Formula & Symmetry & System & Theory & Remark & Result & measured \\
\hline
B1 silver bromide & - & - & optB88-vdW & - & calculated direct gap E$_{g}$,dir 2.633 eV & AgBr (phase not stated): smallest direct gap = 4.44 eV (4.2 K, exciton peak plus binding energy, optical absorption) \\
macedonite (lead titanate) & - & biaxial ε$_{∥}$ = -1.2%, (001) plane & GGA-PBEsol & - & lowest zone-center optical phonon frequency (negative if imaginary) 98.47 cm^-1; average ε$_{∞}$ 6.871; directionally averaged long-wavelength refractive index 2.621; Δn (n$_{e}$ − n$_{o}$) -0.104 & unstrained PbTiO3 (P4mm): electronic permittivity = 6.25; unstrained PbTiO3 (tetragonal, P4mm): refractive index = 2.75 (at 589 nm) \\
WMoSe4 & - & sheet, +2.4% uniaxial strain along a shortest lattice vector, other dimensions held & GGA-PBEsol & - & strain energy 6.228 meV per atom; uniaxial stress (tension positive) 2.687 N/m & - \\
TaCrN$_{2}$ & No. 123 & - & PET-OMat-S (machine-learned potential) & - & second-order elastic constant C$_{44}$ 51.48 GPa; ν$_{H}$ 0.333; polycrystalline longitudinal sound velocity 6.085 km/s; polycrystalline transverse sound velocity 3.047 km/s; θ$_{D}$^el 473.4 K & - \\
lithium indium oxide & No. 129 & - & PBE+D3(BJ) & - & lowest zone-center optical phonon frequency (negative if imaginary) 59.65 cm^-1 & - \\
Hf$_{3}$ZrNb$_{2}$N$_{6}$ & No. 156 & - & r²SCAN & - & cell parameter a 3.176 Å; lattice parameter c 15.58 Å; density 10.94 g cm⁻³; average distance from each atom to its closest neighbor 2.227 Å & - \\
Mo4S3Se3Te2 & P3m1 & - & PET-OMat-S+D3(BJ) (machine-learned potential) & - & second-order elastic constant C$_{44}$ 15.85 GPa; ν$_{H}$ 0.247 & - \\
ScBN$_{2}$ & No. 146 & keeping the AlBN$_{2}$ lattice & PBE+D3(BJ) & - & average distance from each atom to its closest neighbor 1.588 Å; mean bond length between the Sc site and its 3 nearest neighbours 2.013 Å & - \\
scandium tantalate & No. 2 & - & GGA-PBEsol & doubtful & hole effective mass (harmonic mean over directions) 5.029 m0 & - \\
ruthenium & No. 225 & - & GGA-PBE & - & N(E) within ~0.2 eV of E$_{F}$ 1.107 states/eV per atom; avg. Fermi velocity v$_{F}$ 6.668 10⁵ m/s; G$_{H}$ 190.3 GPa; isotropic Young's modulus in the Voigt–Reuss–Hill (VRH) scheme 473.7 GPa; second-order elastic constant C$_{11}$ 477.6 GPa; second-order elastic constant C$_{12}$ 224.8 GPa & Ru (P63/mmc): shear modulus = 172.7 GPa, Young's modulus = 412 GPa (approximate) \\
tetragonal zirconia & - & ε_[110] = +2%, uniaxial & GGA-PBE & - & calculated direct gap E$_{g}$,dir 3.992 eV & ZrO2 (tetragonal, P42/nmc): smallest direct gap = 5.87 eV (film, nanostructure, 5 nm layers in Al2O3 nanolaminate, Al2O3 absorption subtracted, optical transmission and reflection) \\
ordered In$_{0.75}$Ga$_{0.25}$S & No. 65 & - & revPBE & - & N(E) within ~0.2 eV of E$_{F}$ 0.340 states/eV per atom & - \\
rhodium & - & at p = 12 GPa & GGA-PBEsol & - & N(E) within ~0.2 eV of E$_{F}$ 1.182 states/eV per atom; avg. Fermi velocity v$_{F}$ 6.570 10⁵ m/s; melting point 2626 K & Rh (cubic, Fm-3m) at ambient pressure: melting point = 2236 K \\
beryllium & No. 194 & (0001) biaxial strain, ε$_{∥}$ = +1.6%, ε$_{⊥}$ = 0 & PET-OMAD-S (machine-learned potential) & - & strain energy 3.560 meV per atom; mean in-plane stress σ$_{∥}$ (positive = tensile) 4.458 GPa & - \\
SrPbSiGeO$_{6}$ & No. 47 & - & GW (G0W0@PBE) & - & calculated direct gap E$_{g}$,dir 2.704 eV & - \\
MoSiC2 & P63mc & +1% biaxial strain in the (0001) plane & PW91 & - & strain energy 3.151 meV per atom; mean in-plane stress σ$_{∥}$ (positive = tensile) 4.383 GPa & - \\
CsPb$_{2}$Cl$_{5}$ & No. 140 & - & LDA & - & hole effective mass (harmonic mean over directions) 1.652 m0 & - \\
cesium germanium chloride & No. 160 & - & PBEsol+D3 & doubtful: this method may have relaxed the cell to another structure than the given one & average volume per atom 28.5 Å3/atom & - \\
Ca$_{5}$Bi$_{3}$ & No. 193 & keeping the Ba$_{5}$Bi$_{3}$ lattice & GGA-PBEsol & doubtful & N(E) within ~0.4 eV of E$_{F}$ 0.500 states/eV per atom & - \\
BaCaVO4 & I4mm & - & GGA-PBE & doubtful: it includes the strain energy of another functional's geometry & formation energy from the elements -2.62 eV/atom & - \\
Si$_{2}$CGe & No. 115 & uniaxially strained by +2% along [110], zero transverse strain & LAK & - & strain energy 4.270 meV per atom; σ$_{uniaxial}$ (tensile > 0) 4.543 GPa & - \\
HgMg$_{2}$SeTe$_{2}$ & No. 119 & keeping the HgCd$_{2}$SeTe$_{2}$ lattice & GGA-PBE & - & calculated direct gap E$_{g}$,dir 0.600 eV & - \\
hcp titanium & - & - & GGA-PBE & - & N(E) within ~0.2 eV of E$_{F}$ 1.043 states/eV per atom; avg. Fermi velocity v$_{F}$ 2.636 10⁵ m/s; G$_{H}$ 35.50 GPa; isotropic Young's modulus in the Voigt–Reuss–Hill (VRH) scheme 96.50 GPa; second-order elastic constant C$_{11}$ 154.1 GPa; second-order elastic constant C$_{12}$ 104.4 GPa & shear modulus = 45 GPa, Young's modulus = 110 GPa (approximate), C11 = 162.4 GPa (single crystal, 300 K), C12 = 90 GPa (α (hcp), single crystal, 298 K) \\
Bi$_{2}$FeNiO$_{6}$ & No. 146 & ε_[0001] = +1.5%, uniaxial & GGA-PBEsol & - & N(E) within ~0.2 eV of E$_{F}$ 0.491 states/eV per atom; degree of spin polarisation around E$_{F}$ -97.28 %; maximum spin magnetic moment on a single atom 1.976 μ_B; strain energy 0.792 meV per atom; σ$_{uniaxial}$ (tensile > 0) 1.721 GPa & - \\
AlBSb$_{2}$ & No. 51 & - & rev-vdW-DF2 & - & cell parameter a 7.046 Å; b lattice parameter 4.031 Å; lattice parameter c 7.272 Å; density 4.524 g cm⁻³; average distance from each atom to its closest neighbor 2.273 Å; minimum first-shell distance around Sb 2.159 Å & - \\
iron & No. 229 & alternating spin-up and spin-down (001) planes & LDA & - & total magnetic moment per atom 0.00 μ_B/atom & Fe (Im-3m): saturation moment per atom = 2.219 μB (0 K) \\
gallium arsenide & No. 194 & - & BLYP & - & calculated bandgap 0.00 eV & GaAs (phase not stated): band gap = 1.4 eV (direct, absorption edge) \\
Ag$_{6}$AlSb & No. 25 & - & PET-OMAD-S (machine-learned potential) & - & average volume per atom 17.4 Å3/atom & - \\
LaAu & Cmcm & - & GGA-PBEsol & - & average volume per atom 26.6 Å3/atom & - \\
Na$_{4}$Ti$_{3}$V$_{2}$O$_{12}$ & No. 147 & - & r²SCAN & - & maximum spin magnetic moment on a single atom 1.040 μ_B & - \\
KNbO3 & Amm2 & started as Amm2 & GGA-PBE & - & average volume per atom 13.4 Å3/atom & volume = 12.94 Å³/atom (diffraction) \\
gold(I) bromide & No. 138 & ε_[100] = -1%, uniaxial & PBE+D3 & - & calculated direct gap E$_{g}$,dir 1.511 eV & - \\